Computed values

Calculations on chalcopyrite cadmium germanium diarsenide with hybrid DFT (HSE06) yield a calculated VBM–CBM gap of 0.52 eV. Experimentally, it has a band gap of 0.53 eV. With DFT (r2SCAN), we obtain for CuO₂Yb [P4/mmm, #123] a G of 63 GPa and a modulus of elasticity of 166 GPa. Calculations on AuBiO₆Sc₂ [Cm, #8] with r2SCAN+rVV10 yield a formation energy of -2.35 eV/atom. With DFT (r2SCAN), we obtain for CoGa₂Ir₄Mn₂Zr [P4/mmm, #123] a largest local moment of 3.49 μB, a magnetization of 0.71 T, an unsigned degree of spin polarisation at EF of 64 % and an energy of the lowest non-ferromagnetic order relative to the ferromagnetic state of 9 meV per magnetic atom. Calculations on BeCsS₃V [P2₁/m, #11] with hybrid DFT (HSE06) yield a calculated minimum vertical gap between the valence and conduction bands of 2.15 eV and a ρ of 3.51 g cm⁻³. Calculations on F₁₅Fe₂Mn₂Os [R3̄c, #167] with r2SCAN+U with spin-orbit coupling yield a θ_cant of 0.00 degrees and a weak ferromagnetic moment per magnetic atom of 0.000 μB. With DFT (r2SCAN), we obtain for Ag₂Au₄Ra [Pmc2₁, #26] a net spin moment of 0.00 μB per atom. Calculations on YHg2 [P6/mmm] with DFT (r2SCAN) yield a volume of 23.8 Å³/atom. Measurements on YHg2 (P6/mmm) find a volume of 23.23 Å³/atom (diffraction). With r2SCAN+rVV10, we obtain for MgMo₂Se₆W [P1̄, #2] a ρ of 7.11 g cm⁻³, an energy above the convex hull of competing phases of 117 meV per atom, a crystal binding energy relative to isolated atoms of 4.57 eV/atom and a D(EF) of 0.19 per eV per atom. With r2SCAN+U, we obtain for FeNiO₅P [Pnma, #62] a ρ of 4.33 g cm⁻³ and an energy above the convex hull of competing phases of -19 meV per atom. Calculations on magnesium selenide [I4₁md, #109] with DFT (r2SCAN) yield an electronic dielectric permittivity εel (r2SCAN meta-GGA) of 3.61. Measurements on MgSe (rock salt, Fm-3m) find an electronic permittivity of 5.9. Calculations on LaNaO₅RbTa [P4/nmm, #129] (ion: Na, by: vacancy, directions: 1) with a learned potential (on structures that it relaxed and DFT didn't) yield an activation energy for sodium migration by the vacancy mechanism along the most favourable path, from a machine-learned interatomic potential of 2.84 eV. Calculations on Nb₂Se₉V [P1̄, #2] with r2SCAN+rVV10 yield a formation energy of -0.72 eV/atom. Calculations on the (100) surface of Lu2WRu6Sn3 [Immm] with DFT (r2SCAN) yield a surface formation energy of 1.94 J m⁻². With r2SCAN+rVV10, we obtain for BAsF6 [P-1] a net spin moment of 0.00 μB per atom. Calculations on Na2ZnOF2 [Cmc21] with DD-r2SCANH with spin-orbit coupling yield an Eg^dir − Eg (DD-r2SCANH) of 0.02 eV.